First-principles data

Task: estimate the r²SCAN result for Ba₆RhIn₂ [P2₁/c].
Answer: Ba 5d contribution to N(EF) in states per eV per Ba atom 0.32, Rh 4d contribution to N(EF) in states per eV per Rh atom 0.066, In 5s contribution to N(EF) in states per eV per In atom 0.013 and In 5p contribution to N(EF) in states per eV per In atom 0.78

Q: What does r²SCAN give for Zr₆TiSb₂ [P6̄2m]?
A: The unscreened Drude plasma frequency ħω_p is 1.53 eV, the minimum Drude plasma frequency over polarization directions is 1.40 eV, the energy of the lowest plasmon mode is 16.71 eV, the plasmonic FOM (−Re ε/Im ε) at 633 nm is 0.25, the opaque-surface solar absorptance α_sol is 42 % and the visible light transmission (VLT) through a 10 nm film is 26 %.

Task: estimate the r2SCAN+rVV10 result for Cs₂CuHgBr₅ [Cmc2₁].
Answer: mean atoms-in-molecules (AIM) basin volume for Cs 37.5 Å³, mean atoms-in-molecules (AIM) basin volume for Cu 16.2 Å³, mean atoms-in-molecules (AIM) basin volume for Hg 22.0 Å³ and mean atoms-in-molecules (AIM) basin volume for Br 38.0 Å³

Q: What does r²SCAN give for Tb2Ti2O7 [Fd-3m] (remark: 4f levels left out)?
A: The linear pressure coefficient of Eg is 13.3 meV/GPa, the calculated dE_g/d ln V is -2.76 eV, the calculated direct-gap volume deformation potential aV is -2.19 eV and the inverse volume compressibility is 207 GPa.
In the lab, it shows a bulk modulus of 199 GPa (high-pressure X-ray diffraction).

Q: What does r2SCAN+rVV10 give for SrGaBi [Pnma]?
A: The 4s-projected electron count per Ga site in the occupied bands is 1.3, the occupied Ga 4s band center relative to the Fermi level is -6.33 eV, the 4p-projected electron count per Ga site in the occupied bands is 2.1, the 6s-projected electron count per Bi site in the occupied bands is 1.7, the occupied Bi 6s band center relative to the Fermi level is -10.92 eV and the 6p-projected electron count per Bi site in the occupied bands is 4.2.

Task: estimate the r²SCAN result for Ba₂AgAu₃Sn₄ [P4̄m2].
Answer: ρλ product along the least favorable axis 29.6 ×10⁻¹⁶ Ω m²

Task: estimate the r2SCAN shifted to the HSE06 gap result for RbPuO₃Cl [P2₁/m].
Answer: direct absorption edge (α = 1 μm⁻¹) 2.81 eV, calculated E_onset − Eg 0.00 eV, direct absorption edge (α = 10 μm⁻¹) 2.96 eV, direct absorption coefficient at 589 nm 0.00 per μm and ideal solar cell efficiency for a 0.5 μm thick absorber with direct absorption only 6.9 %

Q: What does r2SCAN+rVV10 shifted to the HSE06 gap give for C₁₂H₈O₄ [C2/c]?
A: The long-wavelength refractive index is 1.93, the high-frequency dielectric constant is 3.73, the optical constant n at 589 nm is 2.04, the optical birefringence (λ → ∞) is 0.689, the double refraction for 589 nm light is 0.852 and the Abbe number is 9.6.

Task: estimate the r2SCAN+rVV10 result for C₁₂H₁₂O₂ [P2₁/c].
Answer: Bader partial charge averaged over C sites 0.14 e, Bader partial charge averaged over H sites 0.06 e and Bader partial charge averaged over O sites -1.16 e

Task: estimate the r²SCAN result for Ca8PdAu2 [Cm].
Answer: Bader partial charge averaged over Ca sites 1.09 e, Bader partial charge averaged over Pd sites -2.88 e and Bader partial charge averaged over Au sites -2.92 e

Task: estimate the r²SCAN result for Ga3AlO6 [R-3].
Answer: C11 431 GPa, C12 182 GPa, C13 134 GPa, C33 404 GPa, C44 96.9 GPa and C14 -20.9 GPa

Q: What does r²SCAN give for ZrNbO₄ [I4₁md]?
A: The magnetic moment on the zirconium atom is 0.04 Bohr magnetons and the magnetic moment on the niobium atom is 0.47 Bohr magnetons.

Q: What does r²SCAN give for SrMg₂P₂ [P3̄m1]?
A: The Vzz at the Sr nucleus is -1.25 ×10²¹ V/m², the ηQ(Sr) is 0.00, the Sr quadrupolar coupling magnitude is 9.23 MHz, the max. NQR freq. (Sr) is 1.54 MHz, the Vzz at the Mg nucleus is 0.23 ×10²¹ V/m² and the ηQ(Mg) is 0.00.

Task: estimate the r²SCAN result for SrAgCrSe₃ [P2₁/m].
Answer: formation energy per atom -1.10 eV atom⁻¹

Task: estimate the r²SCAN result for CsTlMgBr₄ [P2₁/m].
Answer: r²SCAN bandgap excluding SOC 4.01 eV

Q: What does r²SCAN give for Sc₆Rh₅Al₇ [P6₃/mcm]?
A: The 3d-projected electron count per Sc site in the occupied bands is 1.8, the occupied Sc 3d band center relative to the Fermi level is -1.84 eV, the 4d-projected electron count per Rh site in the occupied bands is 8.4, the occupied Rh 4d band center relative to the Fermi level is -2.79 eV, the 3p-projected electron count per Al site in the occupied bands is 2.4 and the occupied Al 3p band center relative to the Fermi level is -2.94 eV.

Task: estimate the r²SCAN result for Ti₆Co₅ [Cmmm].
Answer: d ln μ/d ln V of the magnetic moment μ 3.18 and inverse volume compressibility 142 GPa

Task: estimate the r²SCAN result for Sr₆Sb₂O₁₁ [P1].
Answer: 5s-projected electron count per Sb site in the occupied bands 0.7, mean energy of the filled antimony 5s states measured from the valence band edge -7.06 eV, 5p-projected electron count per Sb site in the occupied bands 1.1, mean energy of the filled antimony 5p states measured from the valence band edge -3.81 eV, 2p-projected electron count per O site in the occupied bands 5.2 and mean energy of the filled oxygen 2p states measured from the valence band edge -1.65 eV

Q: What does r²SCAN give for Mg₅Au [Cmmm]?
A: The electron count per formula unit in the interstitial region is 0.30.

Task: estimate the r²SCAN result for Rb₄KReO₆ [C2/m].
Answer: Bader partial charge averaged over Rb sites 0.84 e, Bader partial charge averaged over K sites 0.84 e, Bader partial charge averaged over Re sites 3.07 e and Bader partial charge averaged over O sites -1.21 e

Q: What does r2SCAN+rVV10 give for K₂Cd₃Br₈ [C2/m]?
A: The 3p-projected electron count per K site in the occupied bands is 6.0, the mean energy of the filled potassium 3p states measured from the valence band edge is -11.82 eV, the 4d-projected electron count per Cd site in the occupied bands is 10, the mean energy of the filled cadmium 4d states measured from the valence band edge is -6.89 eV, the 4p-projected electron count per Br site in the occupied bands is 5.7 and the mean energy of the filled bromine 4p states measured from the valence band edge is -1.15 eV.

Task: estimate the r2SCAN+rVV10 result for Tl₂ZrBr₆ [R3̄].
Answer: hole effective mass in the ab plane 1.6 m0 and mh* along c 4.8 m0

Q: What does r²SCAN give for SrSnV2O8 [C2/c]?
A: The bulk-to-shear modulus ratio is 1.84, the compressional wave velocity is 5.12 km/s, the transverse sound velocity is 2.88 km/s, the mean acoustic wave velocity is 3.20 km/s, the T_Debye is 388 K and the glass limit of κ_lat is 1.0 W m⁻¹ K⁻¹.

Q: What does r²SCAN give for LaPdAuGa₂ [P4/nmm]?
A: The reflectance (λ = 450 nm) is 45 %, the reflectance (λ = 550 nm) is 59 %, the reflectance (λ = 633 nm) is 62 % and the reflectance (λ = 650 nm) is 62 %.

Q: What does r²SCAN give for CaY₂Cu₂AgIn₃ [Amm2]?
A: The hyperbolic window width is 0.00 eV and the average imaginary part of the interband relative permittivity (800–2500 nm) is 32.

Q: What does r2SCAN+SOC give for C₁₆H₁₂N₂OS [P1̄]?
A: The VB spin splitting is 0.00 meV, the valence-band linear Rashba/Dresselhaus spin-splitting coefficient is 0.00 eV Å, the conduction-electron spin splitting is 0.00 meV and the CB spin-splitting coefficient α is 0.00 eV Å.

Q: What does r²SCAN give for TaCrCo [Imma]?
A: The reflectance (λ = 450 nm) is 59 %, the reflectance (λ = 550 nm) is 60 %, the reflectance (λ = 633 nm) is 61 % and the reflectance (λ = 650 nm) is 61 %.

Q: What does r²SCAN give for Ti4PtN2 [Cmcm]?
A: The Bader partial charge averaged over Ti sites is 1.49 e, the Bader partial charge averaged over Pt sites is -2.17 e and the Bader partial charge averaged over N sites is -1.89 e.

Task: estimate the r²SCAN result for K₃Cd₂Cl₂F₅ [I4/mmm].
Answer: electron effective mass m* 0.51 m0

Task: estimate the r2SCAN+U result for Li₂MnCr₂Ti₂(PO₄)₆ [P1̄].
Answer: atomic volume 11.9 A^3/atom

Q: What does r²SCAN give for BaIn11 [I41/amd]?
A: The 5p-projected electron count per Ba site in the occupied bands is 6.0, the occupied Ba 5p band center relative to the Fermi level is -14.60 eV, the 5s-projected electron count per In site in the occupied bands is 1.3, the occupied In 5s band center relative to the Fermi level is -4.91 eV, the 5p-projected electron count per In site in the occupied bands is 1.9 and the occupied In 5p band center relative to the Fermi level is -3.34 eV.

Task: estimate the r2SCAN+rVV10 shifted to the HSE06 gap result for C₂₀H₁₀Br₂N₂ [C2/c].
Answer: calculated E_onset − Eg 0.02 eV, direct absorption edge (α = 10 μm⁻¹) 2.87 eV, direct absorption coefficient at 589 nm 0.00 per μm and ideal solar cell efficiency for a 0.5 μm thick absorber with direct absorption only 12.8 %